Calculated properties

With LDA, we obtain for SiSe2 (Pa-3) an atomic volume of 18.8 Å^3/atom. As measured, SiSe2 (Ibam) has a volume of 28.25 Å³/atom (diffraction).

With HSE06@PBE, we obtain for Sn2SbS2Br3 (Cmc2_1) a computed smallest direct gap of 1.574 eV.

Calculations on W2MoReS8 (P-6m2) (+3% shear strain between [1-100] and [0001]) with vdW-DF-C09 yield a DOS within ~0.4 eV of EF of 0.252 states/eV per atom.

Calculations on 3C-carborundum (-0.5% biaxial strain in the (111) plane) with PBEsol yield a computed smallest direct gap of 4.414 eV. In the lab, unstrained SiC (cubic, F-43m) shows a smallest direct gap of 6.0 eV (300 K).

With GFN1-xTB (tight binding), we obtain for TaW7 (P2/m) (-0.75% uniaxial strain along [001]) a strain energy of 0.970 meV per atom and an axial stress under uniaxial loading (tensile positive) of -2.780 GPa.

With PBEsol, we obtain for Ta2O5 (Cmmm) a relative energy E_rel (reference: Pmm2 structure) of -29.72 meV per atom.

Calculations on V2Ti2O7 (Ima2) with r2SCAN yield a magnetic moment per atom of 0.36 μB/atom.

Calculations on ordered IrNi3Ge0.5Si3.5 (Pm) (+1% biaxial strain in the (001) plane) with r2SCAN yield a distance from Ir to its farthest first-shell neighbor of 2.881 Å and a strain perpendicular to the (001) plane of -1.018 %.

Calculations on LaPbAlSnO6 (F-43m) with LDA yield a computed smallest direct gap of 3.405 eV.

Calculations on ordered AlAs0.5Sb0.5 (P3m1) with SevenNet-l3i5 (machine-learned potential) yield a G_VRH of 23.19 GPa, a polycrystalline Young's modulus (Hill) of 60.90 GPa, an elastic tensor component C11 of 84.71 GPa, an elastic tensor component C12 of 37.11 GPa, an elastic tensor component C13 of 36.94 GPa and an elastic tensor component C33 of 98.07 GPa.

With PET-MAD-S 1.6 (machine-learned potential), we obtain for MgAl7 (R-3m) a minimum optical phonon frequency ω_min at the Γ point (imaginary modes negative) of 63.42 cm^-1.

Calculations on Al6P5As (P3m1) with GFN1-xTB (tight binding) yield a B0 of 70 GPa.

With MACE-MPA-0 (machine-learned potential), we obtain for MnSe (P63/mmc) an atomic volume of 20.1 Å^3/atom. As measured, MnSe (P63mc) has a volume of 24.70 Å³/atom (diffraction).

Calculations on In6AlN2As5 (Cm) with PBE yield a ΔHf of -0.13 eV atom⁻¹.

Calculations on Mn2AgF6 (P321) with PBE+U yield an atomic volume of 13.7 Å^3/atom.

With MACE-MPA-0 (machine-learned potential), we obtain for CoAuCu2Sn4 (P2/m) a ΔHf of -0.05 eV atom⁻¹.